[MACE-MPA-0 (machine-learned potential)] TiCo4Al in F-43m: volume = 12 Å³ per atom
[DFT-r2SCAN] ordered Ta0.25Nb0.75As0.5P0.5 in Pmm2: volume = 17 Å³ per atom
[PET-MAD-S 1.6+D3(BJ) (machine-learned potential)] Mo2S2SeTe in P3m1: volume = 20 Å³ per atom
[DFT-PBEsol] Heusler MnPd2Ge in Fm-3m: volume = 14 Å³ per atom
[DFT-r2SCAN] PtNiSi2 in Pmc21, -2.25% (001) biaxial strain: volume = 13 Å³ per atom
[DFT (LDA)] Ga5AlP5As in Cm, at 1 GPa: volume = 20 Å³ per atom
[PBE+U] KCoSiO4 in Cc: volume = 16 Å³ per atom
[DFT-PBEsol] Mn2Co3Ni3 in Pmm2: volume = 10 Å³ per atom
[DFT-PBEsol] ordered Ge0.875Si0.125 in P3m1, +2% (0001) biaxial strain: volume = 23 Å³ per atom
[PET-OMat-S (machine-learned potential)] ZrNbO4 in P4/mmm, +1.6% [001] uniaxial strain: volume = 11 Å³ per atom
[PET-OMAD-S+D3(BJ) (machine-learned potential)] Ga3AlP2As2 in Pm, +0.8% biaxial strain in the (001) plane: volume = 21 Å³ per atom
[DFT-PBE] ordered NiSi0.75Ge0.25 in Pm, -2.25% (010) biaxial strain: volume = 12 Å³ per atom
[r2SCAN+rVV10] boron oxide in R-3c, +2% (0001) biaxial strain: volume = 10 Å³ per atom [observed: unstrained B2O3 (P3121): volume 9.05 Å³/atom (diffraction)]
[DFT-PBEsol] ordered Sn0.25Si0.75 in Fmm2, +1.5% (010) biaxial strain: volume = 25 Å³ per atom
[DFT (LDA)] Na2SeO in P-6m2, at 5 GPa: volume = 16 Å³ per atom
[PBE+D3(BJ)] AuGaSSe in R3m: volume = 22 Å³ per atom
[PBE+rVV10L] SrZn2N2 in P-3m1: volume = 14 Å³ per atom
[PBE+D3(BJ)] NaAlTe2 in I4/mcm, at 1 gigapascals: volume = 27 Å³ per atom
[PET-OMat-S (machine-learned potential)] K2SnSe3 in P-1: volume = 36 Å³ per atom
[PET-MAD-S 1.6 (machine-learned potential)] LiLaHfTiO6 in F-43m, at 10 gigapascals: volume = 12 Å³ per atom
[DFT-PBEsol] orthorhombic nickel germanide: volume = 13 Å³ per atom [observed: volume 13.40 Å³/atom (diffraction)]
[PET-OMat-S (machine-learned potential)] ordered In0.5Ga0.5As0.875Sb0.125 in Amm2: volume = 27 Å³ per atom
[PET-OMat-S+D3(BJ) (machine-learned potential)] ordered InSe0.5S0.5 in R3m: volume = 28 Å³ per atom
[PET-OMat-S (machine-learned potential)] TiCu in R-3m: volume = 14 Å³ per atom [observed: TiCu (P4/mmm): volume 14.08 Å³/atom (diffraction)]